{"compound": "Al2As3In2Sb", "space_group": "Pm", "method": "r2SCAN", "volume [Å³ per atom]": 27}
{"compound": "half-Heusler CuMgSn", "method": "MS2", "volume [Å³ per atom]": 19, "experiment": "volume = 20.09 Å³/atom (diffraction)"}
{"compound": "CdClI2Mg2P", "space_group": "P4/mmm", "system": "under uniaxial strain of +2% in the [001] direction", "method": "PBE", "volume [Å³ per atom]": 27}
{"compound": "Mg14AgSb", "space_group": "P-6m2", "system": "+2% uniaxial strain along [0001]", "method": "r2SCAN", "volume [Å³ per atom]": 22}
{"compound": "AlGa2InSb4", "space_group": "Pm", "method": "PET-OMat-S (machine-learned potential)", "volume [Å³ per atom]": 32}
{"compound": "CdCl2GeO2", "space_group": "Pmm2", "method": "PBE+D3(BJ)", "volume [Å³ per atom]": 17}
{"compound": "Na3Bi2", "space_group": "C2/c", "system": "-1.2% uniaxial strain along [100]", "method": "SevenNet-l3i5 (machine-learned potential)", "volume [Å³ per atom]": 32}
{"compound": "LaO6SbTi2", "space_group": "Cm", "method": "PBEsol", "volume [Å³ per atom]": 12}